First-principles data

rhombohedral GaCdPTe (R3m) was studied in HSE06 (remark: doubtful: it includes the strain energy of another functional's geometry), where its E_form equals -0.3 eV per atom.
tetragonal Mg4BaGeSi2 (P4/mmm) was studied in SevenNet-0 (machine-learned potential), where its E_form equals -0.3 eV per atom.
hexagonal Zn3Pt2Sr (P6/mmm) was studied in OFR2 (remark: doubtful: it includes the strain energy of another functional's geometry), where its E_form equals -0.6 eV per atom.
trigonal MoV2Se4Te2 (P3m1) was studied in r2SCAN (remark: doubtful: it includes the strain energy of another functional's geometry), where its E_form equals -0.6 eV per atom.
triclinic C12H4At4Se2S4 (P-1) was studied in r²SCAN+rVV10, where its E_form equals 0.3 eV per atom.
orthorhombic CuW (Pmma) was studied in PBEsol, where its E_form equals 0.3 eV per atom.
InP (Pm-3m) was studied in PBEsol, where its E_form equals 0.3 eV per atom. Measurements on InP (F-43m) find a formation enthalpy of -75 kJ/mol, or -0.39 eV/atom (298 K, thermochemical tables).
Within PET-OMAD-S (machine-learned potential), monoclinic Ti2CN (C2/m) is found to have an E_form of -1.5 eV per atom.
Within OFR2, hexagonal ZnNi6Sc (P-6m2) (remark: doubtful: it includes the strain energy of another functional's geometry) is found to have an E_form of -0.2 eV per atom.
Within MS-PBEl, trigonal Cu3Ag2Co (P3m1) (remark: doubtful: it includes the strain energy of another functional's geometry) is found to have an E_form of 0.2 eV per atom.
Within PBEsol, monoclinic PtFeSe4 (P2_1/c) (remark: doubtful) is found to have an E_form of -0.3 eV per atom.
tetragonal HgCd2MgS4 (I-42m) was studied in revTPSS (remark: doubtful: it includes the strain energy of another functional's geometry), where its E_form equals -0.7 eV per atom.
trigonal Hf4S5Te3 (P3m1) was studied in r²SCAN+rVV10 (remark: doubtful: it includes the strain energy of another functional's geometry), where its E_form equals -1.5 eV per atom.
Within BLYP, orthorhombic TaBaNO2 (Imma) (remark: doubtful: it includes the strain energy of another functional's geometry) is found to have an E_form of -2.6 eV per atom.
orthorhombic VWNb2S8 (Pmm2) was studied in LDA (remark: doubtful: it includes the strain energy of another functional's geometry), where its E_form equals -1.1 eV per atom.
Within PET-OMAD-S (machine-learned potential), orthorhombic GeS (Pnma) (remark: doubtful: it includes the strain energy of another functional's geometry) is found to have an E_form of -0.3 eV per atom. Measurements on it find a formation enthalpy of -69 kJ/mol (298 K).
hexagonal PbGaPt2Mg4 (P-6m2) was studied in LAK (remark: doubtful: it includes the strain energy of another functional's geometry), where its E_form equals -0.5 eV per atom.
LaRuGa3 (I4mm) was studied in RPA@r²SCAN, where its E_form equals -0.5 eV per atom.
orthorhombic Pb8Se5STe2 (F222) was studied in PBEsol, where its E_form equals -0.5 eV per atom.
monoclinic CuTa6C3S6 (C2/m) was studied in MACE-MPA-0 (machine-learned potential), where its E_form equals -0.9 eV per atom.
orthorhombic Ni5Co (Amm2) was studied in PET-OMat-S (machine-learned potential), where its E_form equals 0.0 eV per atom.
tetragonal In8CuAgNi2 (P422) was studied in r2SCAN, where its E_form equals -0.1 eV per atom.
Within SevenNet-l3i5 (machine-learned potential), Zn6IrPt (P4/mmm) is found to have an E_form of -0.3 eV per atom.
hexagonal MoCrB4 (P6/mmm) was studied in r2SCAN (remark: doubtful), where its E_form equals -0.3 eV per atom.